{"compound": "K3NbSe2Te2 (110)", "space_group": "Fmm2, orthorhombic", "system": "20.2 Å film", "method": "HISS", "theoretical band gap Eg [eV]": 2.33}
{"compound": "UReB4 (010)", "space_group": "Cmmm, orthorhombic", "system": "4.6 Å film", "method": "HSE06", "theoretical band gap Eg [eV]": 0.00}
{"compound": "CeRuSi3 (100)", "space_group": "I4mm, tetragonal", "system": "6.2 Å film", "method": "HSE06", "theoretical band gap Eg [eV]": 0.00, "experiment": "bulk CeRuSi3 (I4mm): band gap = 0 eV (a metal, no gap)"}
{"compound": "Co3Pt3Ni2", "space_group": "Immm, orthorhombic", "method": "HSE06", "theoretical band gap Eg [eV]": 0.00}
{"compound": "Ta2NbVO10", "space_group": "Pm", "method": "HSE06", "theoretical band gap Eg [eV]": 3.56}
{"compound": "Ca3Mg2In2", "system": "(001) thin film, about 10 Å thick (on the ordered crystal's own axes), with Li for the outermost Ca", "method": "HSEsol", "theoretical band gap Eg [eV]": 0.00}
{"compound": "KNO2 (010)", "space_group": "P21/c, monoclinic", "system": "9.5 Å film", "method": "HSE06", "theoretical band gap Eg [eV]": 4.26}
{"compound": "Ru5Pt2 (010)", "space_group": "Immm, orthorhombic", "system": "3.8 Å film", "method": "HSE06", "theoretical band gap Eg [eV]": 0.00}